compound	symmetry	system	functional	remark	result	experiment
Cd5HgO6	C2/m	ε_biax = -0.8% in the (001) plane	PBEsol	-	reflectance at 589 nm 24.00 %; refractive index at 589 nm 2.769; extinction coefficient at 589 nm 0.606; refractive index at 193 nm 1.826; extinction coefficient at 193 nm 1.262	-
ScHSSe	Cmc2_1	-	r²SCAN+D3(BJ)	-	lattice constant a 3.814 Å; lattice constant b 17.80 Å; lattice constant c 5.074 Å; density 3.027 g/cm³; mean distance to the nearest neighbour 2.005 Å; shortest distance from S to its first shell of neighbours 2.539 Å	-
LaPtAsO	P4/nmm	-	PBEsol	-	volume 18 Å³/atom	-
Cd2HgSe3	Imm2	-	MS2	doubtful: it includes the strain energy of another functional's geometry	formation energy -0.5 eV/atom	-
Rh5PtNi4	P3m1	-3.6% uniaxial strain parallel to [0001]	LDA	-	magnetic moment 0.1 μB/atom	-
Ru6Al4CuNi	P3m1	-	HSE06	doubtful: it includes the strain energy of another functional's geometry	formation energy -0.1 eV/atom	-
Ti4SnS10	C2/m	-	rev-vdW-DF2	-	volume 20 Å³/atom	-
NiTa2Cl12	P-1	-	MS-PBEl	-	magnetic moment 0.1 μB/atom	-
SrSnSb2O8	C2/m	-	B3PW91	-	calculated band gap 3.5 eV	-
NbC (niobium monocarbide)	P-6m2	+1.6% uniaxial strain parallel to [0001]	r²SCAN	-	calculated band gap 0.0 eV	unstrained NbC (Fm-3m): band gap = 0 eV (a metal, no gap)
C8H6Cl2N2	Pca2_1	-	r²SCAN+D3(BJ)	-	electron effective mass 2.11 m_e	-
Mg2SiSe4	Fd-3m	-	PET-OMat-S (machine-learned potential)	-	shear modulus (Hill average) 31.01 GPa; Young's modulus (Hill average) 79.13 GPa; elastic constant C11 93.09 GPa; elastic constant C12 41.78 GPa; elastic constant C44 35.19 GPa; Poisson's ratio (Hill average) 0.276	-
NaCl-type gallium nitride	-	ε_biax = -0.75% in the (110) plane	DD-RSH-CAM	-	calculated smallest direct gap 4.410 eV	unstrained GaN (wurtzite, P63mc): band gap = 3.5 eV (300 K)
MoRu6Co3	P3m1	-	r²SCAN	-	volume 13 Å³/atom	-
ordered Hf0.125Zr0.125Ti0.75N	Fmmm	-	OFR2	-	density of states within about 0.4 eV of the Fermi level 0.408 states/eV per atom	-
Hf3Mn3Ru4Ir2	P4/mmm	-	SevenNet-l3i5 (machine-learned potential)	without LO-TO splitting	highest zone-center phonon 217 cm-1	-